Calculated properties

PBEsol run on Al7AsSb6 in I-4m2 finished: volume = 28 Å³/atom
r2SCAN run on cubic barium metaplumbate in Pm-3m finished: volume = 16 Å³/atom [experiment: BaPbO3 (C2/m): volume = 15.47 Å³/atom (diffraction)]
OFR2 run on RbMgCuTe2 in I-4m2 finished: volume = 29 Å³/atom
r2SCAN run on La4RhAg2In in R-3m, +2% biaxial strain in the (0001) plane finished: volume = 28 Å³/atom
r2SCAN run on YRu2Cd3 in P6/mmm, at 5 GPa finished: volume = 19 Å³/atom
rev-vdW-DF2 run on arsenic trifluoride in P6_3, under 4 GPa finished: volume = 13 Å³/atom
BLYP run on Y5SiS4 in I4/m finished: volume = 23 Å³/atom
r²SCAN+D4 run on GaB3N4 in Imm2, under 6 GPa finished: volume = 9 Å³/atom
r2SCAN run on MgScZr in I4mm finished: volume = 23 Å³/atom
PET-MAD-S 1.6+D3(BJ) (machine-learned potential) run on CaAgTeBr in R-3m finished: volume = 29 Å³/atom
PBEsol run on Ca4SbBr5 in C2/m finished: volume = 32 Å³/atom
PET-MAD-S 1.6 (machine-learned potential) run on Au6Zn in R-3, under 5 GPa finished: volume = 17 Å³/atom
HSE12s run on monoclinic scandium oxide, under 3 GPa finished: volume = 11 Å³/atom [experiment: Sc2O3 (Ia-3) at ambient pressure: volume = 11.80 Å³/atom (diffraction)]
r2SCAN run on zinc silicate in I4/mmm finished: volume = 9 Å³/atom [experiment: Zn2SiO4 (R-3): volume = 12.42 Å³/atom (diffraction)]
r2SCAN run on niobium tetratelluride in P4/mcc, biaxially strained by +0.75% in the (100) plane finished: volume = 31 Å³/atom [experiment: unstrained NbTe4 (P4/mcc): volume = 27.67 Å³/atom (diffraction)]
r2SCAN run on CoRuNi4Zn2C2 in I4/mmm finished: volume = 11 Å³/atom